{"formula": "YAu₄", "sg": "C2/m, No. 12", "case": "(110) surface, 10.6 Å film", "xc": "HISS", "near-Fermi-level density of states (DOS, window half-width ≈ 0.2 eV) [states/eV per atom]": 0.307}
{"formula": "Ni₂Al₅", "case": "thin (001)-oriented layer, about 10 Å thick, with In for the outermost Al", "xc": "HISS", "calculated bandgap energy [eV]": 0.00}
{"formula": "LaY₃O₆", "sg": "R3, No. 146", "case": "V_O× center (site 2 of 2), 30-atom cell, from the pure elements", "xc": "DFT (r2SCAN)", "defect formation energy [eV]": 6.92}
{"formula": "Rb₂AgRhCl₆", "sg": "P-3m1, No. 164", "case": "(11-20) surface, 10.4 Å film", "xc": "DFT (r2SCAN)", "CBM depth below vacuum [eV]": 4.45}
{"formula": "Ca₂Cr₃O₈", "sg": "C2/m, No. 12", "case": "(110) surface, 5.1 Å film", "xc": "DFT (r2SCAN)", "vacuum work function [eV]": 5.07}
{"formula": "FePdP", "sg": "P4/nmm, No. 129", "case": "(100) surface, 10.8 Å film", "xc": "DFT (LDA)", "magnetic moment [μ_B/atom]": 0.35}
{"formula": "ordered RbCl0.75Br0.25", "sg": "I4/mmm", "case": "substitutional K on the Rb site (next to 2 Br and 4 Cl), 1 in 16", "xc": "DFT (r2SCAN)", "substitution energy [eV]": 0.02}
{"formula": "Hf₂CoCuGe₂", "sg": "P3m1, No. 156", "xc": "DFT (PBEsol)", "B0 [GPa]": 160}
{"formula": "MgPt₆Sn", "sg": "P4/mmm, No. 123", "case": "Pt_Sn× center, 32-atom cell", "xc": "r2SCAN+rVV10", "near-Fermi-level density of states (DOS, window half-width ≈ 0.4 eV) [states/eV per atom]": 0.761}
{"formula": "TiSi₂C₃", "sg": "Cm, No. 8", "case": "Cᵢ× center, 48-atom cell", "xc": "hybrid DFT (HSE06)", "calculated max. energy gap near EF [eV]": 1.693, "calculated energy separation between the highest filled and lowest empty states [eV]": 1.693}
{"formula": "ZnCN₂", "sg": "I-42d, No. 122", "case": "Cd_Zn center, 1 in 12", "xc": "hybrid DFT (HSE06)", "calculated max. energy gap near EF [eV]": 4.666, "calculated energy separation between the highest filled and lowest empty states [eV]": 4.666, "experiment": "undoped ZnCN2 (I-42d): band gap 4.32 eV (indirect gap)"}
{"formula": "γ-Nb₅Si₃", "xc": "MS-PBEl", "near-Fermi-level density of states (DOS, window half-width ≈ 0.4 eV) [states/eV per atom]": 0.679}
{"formula": "ZrTeS4", "case": "neutral Te-on-Zr antisite in a sheet, 36-atom cell", "xc": "DFT (PBEsol)", "CBM depth below vacuum [eV]": 4.76}
{"formula": "Sr₂Pd₄Ge₃Si", "sg": "P-4m2, No. 115", "xc": "DFT (PBEsol)", "near-Fermi-level density of states (DOS, window half-width ≈ 0.4 eV) [states/eV per atom]": 0.495}
{"formula": "In₃Al₂PSb₄", "sg": "Cm, No. 8", "case": "Si_In center (site 2 of 3), 1 in 9", "xc": "MS0", "remark": "doubtful", "substitution energy [eV]": 1.34}
{"formula": "HfTaV₂Ge₂", "sg": "P4mm, No. 99", "case": "Hf_V× center, 24-atom cell", "xc": "DFT (r2SCAN)", "near-Fermi-level density of states (DOS, window half-width ≈ 0.4 eV) [states/eV per atom]": 0.431}